Calculated properties

At the MACE-MPA-0 (machine-learned potential) level, Cu4 Rh1 (space group I4/m) shows a bulk elastic modulus of 152 GPa.
According to AM05, Sr3CaS2O2 (space group P4/mmm) has an average high-frequency dielectric constant of 4.584, an orientationally averaged refractive index in the long-wavelength limit of 2.141 and a linear birefringence (e-ray index minus o-ray index) of -0.010.
At the PET-OMat-S (machine-learned potential) level, Ag1 Ba1 Cu1 S4 V1 (space group C2) shows a max. Γ phonon freq. (computed cell) of 397.1 1/cm.
According to DFT-PBEsol, Pt2 Ta1 (space group Immm) (at 12 GPa) has a minimum optical phonon frequency ω<sub>min</sub> at the Γ point (imaginary modes negative) of 119.3 1/cm.
At the DFT-r2SCAN level, Ga2 S1 Te2 (space group Imm2) shows a formation energy from the elements of -0.52 eV atom⁻¹.
According to rVV10, N2 O1 (space group Pnma) (at 2 GPa) has a computed band-gap energy of 5.41 eV.
At the DFT-HSE06 level, Ba1 Ca1 Te2 (space group P4/mmm) shows a computed band-gap energy of 2.32 eV.
At the DFT (LDA) level, Ir1 Ni1 P2 Sr1 (space group I-4m2) shows a volume of 17.0 Å³ per atom.
According to LAK, C3 Ge2 Si4 Sn3 (space group Cm) (remark: doubtful: it includes the strain energy of another functional's geometry) has a ΔH<sub>mix</sub> relative to SnGe<sub>2</sub>C (R3m) and SnSi<sub>2</sub>C (R3m) of 43.07 meV per atom.
At the r2SCAN+SOC level, Zr2Nb2AlGa (space group Cmcm) shows a N(E) within ~0.4 eV of E<sub>F</sub> of 0.764 states/eV per atom.
At the DFT-PBEsol level, C2 P1 Sb1 Ti4 (space group P-6m2) (remark: without LO-TO splitting) shows a highest-frequency Γ mode without LO–TO splitting of 593 1/cm.
According to MACE-MPA-0 (machine-learned potential), GdInO3 (space group R-3c) has a volume of 13.9 Å³ per atom. Measurements on GdInO3 (P63cm) find a volume of 14.27 Å³/atom (273 K, diffraction).
According to r2SCAN+D3(BJ), Bi2 Ca2 O2 Pb3 (space group P-4m2) (remark: doubtful: it includes the strain energy of another functional's geometry) has a formation energy from the elements of -1.07 eV atom⁻¹.
At the QSGW level, Cd1 Se3 Zn2 (space group P3m1) (at 1.5 GPa) shows a computed band-gap energy of 2.53 eV.
According to DFT-r2SCAN, Cd1 S2 Se2 Zn3 (space group Cm) has a directionally averaged hole effective mass (harmonic mean) of 0.397 m0, a max. Γ phonon freq. (computed cell) of 307.2 1/cm and a ΔH<sub>mix</sub> relative to Cd<sub>2</sub>SSe (Cm) and Zn<sub>2</sub>SSe (Cm) of 10.05 meV per atom.
At the HISS+SOC level, As2 Au6 O6 S1 Se1 (space group R3) (on the lattice of Ag6As2O6SeS) shows a computed band-gap energy of 2.48 eV.